Computed values

orthorhombic thallium fluoride (space group Pbcm) by r2SCAN => ρ_calc 8.47 g/cm3, energy above the convex hull of competing phases -223 meV per atom, E_coh per atom 3.36 eV per atom; vs measured: density = 8.4 g/cm³, cohesive energy = 582 kJ/mol (heats of formation)
monoclinic RbCo₂F₇ (space group P2/c), transition: Néel by r2SCAN+U fit to orders, Monte Carlo => T_N (fit to magnetic configurations) 265 K
tetragonal Sr₂FeTaO₆ (space group I4/m) by PBE => ρ_calc 6.57 g/cm3, energy above the convex hull of competing phases 7 meV per atom, E_coh per atom 6.10 eV per atom
AcMg3N3 (space group P63/mmc) by r2SCAN => calculated energy band gap 1.65 eV
NaGaSeS (space group Cc) by r2SCAN+rVV10 => average volume per atom 23.6 Å3/atom
orthorhombic U₂O₂Cl₅ (space group Cmcm) by r2SCAN => calculated energy band gap 0.35 eV
hexagonal Ni₃Os₅ (space group P-6m2) by r2SCAN => compression modulus 352 GPa
orthorhombic KLi₂TaO₄ (space group Ama2) by HSE06 => calculated energy band gap 5.95 eV
tetragonal CaMnSi (space group P4/nmm) by r2SCAN+rVV10 => magnetization M 0.00 μ_B/atom
monoclinic potassium pyrosulfate (space group C2) by HSE06 => average volume per atom 19.1 Å3/atom; vs measured: K2S2O7 (C2/c): volume = 14.95 Å³/atom (diffraction)
trigonal AgInP₂Se₆ (space group P-31c) by r2SCAN+rVV10 => ρ_calc 5.14 g/cm3, energy above the convex hull of competing phases -21 meV per atom, E_coh per atom 3.23 eV per atom
triclinic ordered CoI₀.₇₅Br₂.₂₅ (space group P1) by r2SCAN+rVV10 => calculated energy band gap 1.31 eV
K2MnBr6 (space group I4/m) by r2SCAN+U+rVV10 => enthalpy of formation -1.29 eV per atom
hexagonal WMo₂Se₆ (space group P-62m) by r2SCAN+D4 => energy per unit area required to peel a layer from the bulk 19.7 meV/Å^2
Ra3BiMn3N3 (space group Fmmm) by r2SCAN => calculated E_g^dir 0.38 eV
YSi (space group Fm-3m) by PBE => average volume per atom 24.6 Å3/atom
trigonal Li₂Ge(CN₂)₂ (space group P-3m1) by r2SCAN+rVV10 => enthalpy of formation -0.28 eV per atom
monoclinic K₂Pb₂S₃ (space group C2/c) by HSE06 => calculated energy band gap 2.45 eV
orthorhombic strontium yttrium oxide (space group Cmcm) by r2SCAN => ρ_calc 5.26 g/cm3, energy above the convex hull of competing phases 32 meV per atom, E_coh per atom 6.65 eV per atom; vs measured: SrY2O4 (Pnma): density = 5.28 g/cm³ (polycrystal, 298 K, 98.8% dense, geometric measurement)
LiTi3O2N2 (space group C2/m) by r2SCAN => ρ_calc 4.78 g/cm3, energy above the convex hull of competing phases 12 meV per atom, E_coh per atom 6.26 eV per atom, N(E_F) 0.31 per eV per atom
monoclinic NaCrF₄ (space group P2₁/c) by r2SCAN+U => maximum altermagnetic splitting ΔE_max 0.04 eV, average altermagnetic spin splitting 0.006 eV, stabilization energy of the best altermagnetic state over the best non-altermagnetic state 0.0 meV per magnetic atom
orthorhombic Cs₂TlBiSb₂ (space group Pmn2₁) by r2SCAN+rVV10 => ρ_calc 6.41 g/cm3, energy above the convex hull of competing phases -18 meV per atom, E_coh per atom 2.45 eV per atom
LuCuTe2 (space group P3m1) by r2SCAN => ρ_calc 7.47 g/cm3, energy above the convex hull of competing phases 35 meV per atom, E_coh per atom 4.15 eV per atom
tetragonal K₂PdBr₅ (space group P4/mmm) by HSEsol => enthalpy of formation -1.16 eV per atom